According to HSE12s, VSiP (P4/nmm) has a calculated band-gap energy of 0.00 eV.

According to HISS, Ir3Mn (I4/mmm) (↑↑↓) (remark: doubtful) has an energy relative to the ferromagnetically initialized state of -87.73 meV per Mn atom.

According to MACE-MPA-0 (machine-learned potential), O7PbPr2Sc2 (I4/mmm) has a lowest optical-branch frequency at the BZ center (negative for an imaginary mode) of -116.7 cm^-1.

At the PET-OMat-S (machine-learned potential) level, As2Ba2Mg (Cmc2_1) shows a lowest optical-branch frequency at the BZ center (negative for an imaginary mode) of 54.97 cm^-1.

According to GGA-PBEsol, MnPd (P4/mmm) (remark: not the ground state) has a length of lattice vector a of 2.910 Å, a volumetric mass density of 9.308 g/cm³, a mean nearest-neighbour distance of 2.669 Å, a shortest bond length from Pd to its first coordination sphere of 2.669 Å and a longest Pd–neighbour distance in the first coordination sphere of 2.910 Å. As measured, it has a = 2.877, c = 3.585 Å (diffraction).

According to HSE06+D3(BJ), MoS6TiV (P3m1) has a mean atomic volume of 16.9 Å3/atom.

According to HSE, Pb4Si3Sn5 (P3m1) (under biaxial strain of +3% in the (11-20) plane) has a density of states within about 0.4 eV of the Fermi energy of 0.170 states/eV per atom.

At the HSEsol level, rock-salt indium nitride shows a ν_VRH of 0.258, a longitudinal acoustic velocity (polycrystalline average) of 6.445 km/s, a polycrystalline transverse sound velocity of 3.680 km/s and a Debye temperature Θ_D from the average sound velocity of 529.0 K. Experiment gives InN (wurtzite, P63mc) a Debye temperature of 660 K (calorimetric, calorimetry).

At the r²SCAN level, Ca3O7Ti2 (Cmc2_1) shows a length of lattice vector a of 19.46 Å, a unit-cell parameter b of 5.416 Å, a length of lattice vector c of 5.454 Å, a volumetric mass density of 3.789 g/cm³, a mean nearest-neighbour distance of 2.035 Å and a shortest bond length from O to its first coordination sphere of 1.932 Å. Experiment gives it a = 19.528 Å (single crystal, 300 K, synchrotron X-ray scattering, on the paper's own axes) and a density of 3.75 g/cm³ (annealed at 1200 C).

At the GGA-PBEsol level, Si2GeC3 (Cm) (-0.8% biaxial strain in the (100) plane) (remark: doubtful) shows an electron effective mass m* of 0.40 mₑ.

At the HSE level, GeIr4La2Si3 (P-4m2) (remark: doubtful: it includes the strain energy of another functional's geometry) shows a ΔH_f of -1.13 eV per atom.

At the r²SCAN level, Cd3MgSTe3 (R3m) shows an electron effective mass m* of 0.15 mₑ.

At the HISS level, InSbSe4 (P1) shows a density of states within about 0.4 eV of the Fermi energy of 0.271 states/eV per atom.

According to GGA-PBEsol, Ti2NbSb (P4/mmm) has a ΔH_f of -0.40 eV per atom.

At the PET-MAD-S 1.6 (machine-learned potential) level, AlGa2InPSb3 (P1) (P1-type order, 83% pairs of dissimilar atoms) shows a ΔH_f of -0.25 eV per atom.

According to GGA-PBEsol, Rb4KNaLi2Te4 (I-42m) (remark: doubtful) has a hole conductivity effective mass (directional harmonic mean) of 1.103 mₑ.